When rhombohedral Bi2FeAlO6 (bismuth iron aluminum oxide) in R3 (+3% biaxial strain in the (0001) plane) is calculated with PBEsol0 (remark: not the ground state), the magnetic moment is 0.5 μ_B/atom.
We ran GGA-PBEsol on cubic iron in Im-3m and found that its magnetic moment is 2.2 μ_B/atom. In the lab, Fe (Im-3m) shows a saturation moment per atom of 2.2 μB (bcc).
We ran GGA-PBEsol on Sr2RuTaO6 in P4/mmm (+1.6% biaxial strain in the (001) plane) and found that its magnetic moment is 0.1 μ_B/atom.
We ran revPBE on CeS in Fm-3m (on the lattice of LaS) and found that its magnetic moment is 0.5 μ_B/atom.
We ran DFT-LDA on FeCo3 in Cmmm (+2.4% biaxial strain in the (001) plane) and found that its magnetic moment is 1.5 μ_B/atom.
When a two-dimensional crystal of VSnS4 (vanadium tin sulfide) is calculated with GGA-PBEsol, the magnetic moment is 0.1 μ_B/atom.
When orthorhombic TiTaO4 (titanium tantalum oxide) in Cmmm (at 2.5 GPa) is calculated with LDA+U, the magnetic moment is 0.1 μ_B/atom.
When cubic Co-Fe compound CoFe in Pm-3m (+2% uniaxial strain along [111]) is calculated with rSCAN, the magnetic moment is 2.4 μ_B/atom. Experiment gives unstrained Fe0.5Co0.5 (Pm-3m) a saturation moment per atom of 2.42 μB (magnetization).
When Pb2BiVO6 in P4/mmm (at 6 GPa) is calculated with rev-vdW-DF2 (remark: not the ground state), the magnetic moment is 0.1 μ_B/atom.
When orthorhombic BiCoO2S in Pmm2 (at 4.5 GPa) is calculated with optB88-vdW, the magnetic moment is 0.0 μ_B/atom.
We ran GGA-PBE on rhombohedral MnNiC2O6 in R-3 and found that its magnetic moment is 0.3 μ_B/atom.
When CoCuNi in P3m1 is calculated with GGA-PBEsol, the magnetic moment is 0.7 μ_B/atom.